Calculated properties

crystal & symmetry & measured & method & result \\
\hline
orthorhombic TiAgAu intermetallic & Pnma, no. 62 & - & DFT (r2SCAN) & E$_{form}$ -0.26 eV/atom \\
tetragonal Os$_4$Ir intermetallic & I4/m, no. 87 & Ir0.2Os0.8 (alloy, P63/mmc): bulk modulus 420 GPa (synchrotron powder XRD in a diamond anvil cell) & DFT (r2SCAN) & bulk modulus K 411 GPa \\
orthorhombic CoZn intermetallic & Pmma, no. 51 & - & DFT-PBEsol & total magnetic moment per atom 0.00 μB per atom \\
Hf6Tl4B3 & P-3m1 & - & DFT (r2SCAN) & E$_{form}$ -0.40 eV/atom \\
hexagonal Ti$_4$In$_2$GaC$_2$ (titanium indium gallium carbide) & P6$_3$/mmc, no. 194 & - & DFT (r2SCAN) & E$_{form}$ -0.68 eV/atom \\
orthorhombic Ta$_{11}$ReGe$_{24}$ (tantalum rhenium germanide) & C222, no. 21 & - & DFT (r2SCAN) & E$_{form}$ -0.15 eV/atom \\
cubic HfTiRu$_2$ intermetallic & Fm$\bar{3}$m, no. 225 & - & DFT (r2SCAN) & total magnetic moment per atom 0.00 μB per atom \\
orthorhombic BaMoO$_4$ (barium molybdenum oxide) & Pnma, no. 62 & BaMoO4 (scheelite, I41/a): density 4.975 g/cm³ & r²SCAN+U & density ρ 4.81 g/cc; energy relative to competing phases 44 meV per atom \\
(001) tetragonal TiGeSb surface & P4/nmm, no. 129 & - & DFT (r2SCAN) & E$_{vac}$ − E$_F$ 4.73 eV \\
(210) cubic Ac$_4$AsP$_3$ surface & Pm$\bar{3}$m, no. 221 & - & DFT (r2SCAN) & γ$_{surf}$ 0.94 J/m^2 \\
rhombohedral Ru$_4$GeSi$_3$ & R3, no. 146 & - & DFT (r2SCAN) & E$_{form}$ -0.55 eV/atom \\
monoclinic InAl$_2$Te$_3$ (indium aluminum telluride) & C2/m, no. 12 & - & HSE06+D3 & calculated direct gap E$_g$^dir 1.71 eV; density ρ 4.93 g/cc \\